Simulation summary

| formula | space group | system | theory | remark | result | experiment |
|---|---|---|---|---|---|---|
| tetragonal Cs2 F4 Ni1 | I4/mmm, No. 139 | - | DFT-PBEsol | - | average volume per atom 18 Å3/atom | - |
| RbBeAs | P63/mmc | - | DFT-r2SCAN | - | E_form -0.5 eV atom⁻¹ | - |
| YAgSi | P63/mmc | - | DFT-r2SCAN | - | computed VBM–CBM gap 0.0 eV | - |
| monoclinic C2H3N | P21/c, No. 14 | at 6 GPa | DFT (LDA) | - | average volume per atom 7 Å3/atom | C2H3N (P21/c) at ambient pressure: volume 11.06 Å³/atom (201 K, diffraction) |
| trigonal Re4 S2 Se5 Te1 | P3m1, No. 156 | - | rev-vdW-DF2 | - | total magnetic moment per atom 0.0 μB per atom | - |
| tetragonal C2 Cs1 Cu1 | P42/mmc, No. 131 | - | GW (G0W0 from r2SCAN) | - | computed minimum direct energy gap 2.951 eV | - |
| tetragonal Ir2 La1 Si1 Sn1 | I4mm, No. 107 | on the lattice of LaIr2GeSi | DFT-HSE06 | - | computed VBM–CBM gap 0.0 eV | - |
| monoclinic Al6 Cu1 Ru2 | C2/m, No. 12 | +2.4% uniaxial strain along [100] | DFT-r2SCAN | - | near-Fermi-level density of states (DOS, window half-width ≈ 0.2 eV) 0.196 states/eV per atom; elastic strain energy 4.664 meV/atom; uniaxial stress (tension positive) 4.423 GPa | - |
| rhombohedral Mn1 Nb1 O3 | R-3, No. 148 | - | DFT-HSE06 | - | total magnetic moment per atom 0.8 μB per atom | - |
| YCoMn | Pmma | - | DFT-r2SCAN | - | computed VBM–CBM gap 0.0 eV | - |
| tetragonal Fe1 Li2 Ni9 | P4/mmm, No. 123 | on the lattice of FeNi9Cu2 | DFT-r2SCAN | - | 589 nm reflectivity 70.05 %; index of refraction at 589 nm 2.445; imaginary part of the refractive index at 589 nm 4.560; index of refraction at 193 nm 1.024; imaginary part of the refractive index at 193 nm 1.902 | - |
| tetragonal La2 O2 Ta2 Ti1 Zn1 | P-4m2, No. 115 | - | DFT-PBEsol | - | near-Fermi-level density of states (DOS, window half-width ≈ 0.2 eV) 1.363 states/eV per atom | - |
| tetragonal In1 Mn1 N1 Zn2 | P4/mmm, No. 123 | - | DFT-PBEsol | doubtful | near-Fermi-level density of states (DOS, window half-width ≈ 0.2 eV) 0.430 states/eV per atom; spin polarization near the Fermi level 9.42 %; maximum local spin moment 2.794 Bohr magnetons | - |
| orthorhombic Mo2 Re1 S8 V1 | Imm2, No. 44 | +2.4% biaxial strain in the (010) plane, other dimensions held | r2SCAN+rVV10 | - | computed minimum direct energy gap 0.868 eV | - |
| orthorhombic Ge1 Se1 Te3 Zr1 | Cmc21, No. 36 | - | DFT (LDA) | doubtful: it includes the strain energy of another functional's geometry | E_form -0.6 eV atom⁻¹ | - |
| tetragonal Al4 Ni1 Rh1 Ru2 | P4mm, No. 99 | - | TM | - | average volume per atom 13 Å3/atom | - |
| Zr3Fe2Rh | P4/mmm | - | SevenNet-l3i5 (machine-learned potential) | - | G_Hill 11.14 GPa; Young's modulus (Voigt–Reuss–Hill average) 32.66 GPa; single-crystal elastic constant C11 209.2 GPa; single-crystal elastic constant C12 131.1 GPa; single-crystal elastic constant C13 136.9 GPa; single-crystal elastic constant C33 209.0 GPa | - |
| trigonal Al2 Ni7 | P-3m1, No. 164 | - | PET-OMat-S (machine-learned potential) | - | average volume per atom 11 Å3/atom | - |
| tetragonal Ca1 Pd1 Sr3 | I4mm, No. 107 | - | PET-MAD-S 1.6 (machine-learned potential) | - | K_0 16 GPa | - |
| CoNi2Sn | P4/mmm | - | DFT-PBEsol | - | average volume per atom 12 Å3/atom | - |
| tetragonal C1 Sn1 | P-4m2, No. 115 | - | SCAN+rVV10 | - | computed VBM–CBM gap 0.0 eV | - |
| monoclinic Al5 As8 Ga3 | Cm, No. 8 | +1.5% uniaxial strain along [001] | PET-MAD-S 1.6+D3(BJ) (machine-learned potential) | - | average volume per atom 23 Å3/atom | - |
| tetragonal Ag2 O4 Sc1 | I41/a, No. 88 | - | DFT-PBEsol | - | E_form -1.3 eV atom⁻¹ | - |
| trigonal Ag1 Cu1 F8 Ti1 | P3m1, No. 156 | at 12 GPa | BEEF-vdW | - | spin polarization near the Fermi level -16.64 % | - |
| MAX-phase Ti2AlN | - | - | r2SCAN+rVV10 | - | average volume per atom 13 Å3/atom | - |
| cubic Fe12 Mn3 Ni1 | Pm-3m, No. 221 | - | DFT-HSE06 | - | total magnetic moment per atom 2.9 μB per atom | - |
| C7H3IN4 | P21 | - | rVV10 | - | min. optical phonon freq. at Γ (imag. as negative) 36.26 cm^-1 | - |
| cubic Pt1 Sn1 Sr1 | P213, No. 198 | - | DFT-PBEsol | - | 589 nm reflectivity 57.74 %; index of refraction at 589 nm 2.342; imaginary part of the refractive index at 589 nm 3.316; index of refraction at 193 nm 1.284; imaginary part of the refractive index at 193 nm 1.592 | - |
| orthorhombic N1 Zr4 | Cmce, No. 64 | - | DFT-r2SCAN | - | near-Fermi-level density of states (DOS, window half-width ≈ 0.2 eV) 0.661 states/eV per atom | - |
| trigonal Al2 C2 Mn1 Mo3 | P3m1, No. 156 | - | BEEF-vdW | - | near-Fermi-level density of states (DOS, window half-width ≈ 0.2 eV) 0.464 states/eV per atom; spin polarization near the Fermi level -32.13 %; maximum local spin moment 2.097 Bohr magnetons | - |
| Cs2AgBiCl6 double perovskite | Fm-3m, No. 225 | - | DFT-r2SCAN | - | m_h* (harmonic average over directions) 0.437 m_e | - |
| tetragonal Ag1 Au2 Zn1 | P4/mmm, No. 123 | - | DFT-r2SCAN | - | E_form -0.2 eV atom⁻¹ | - |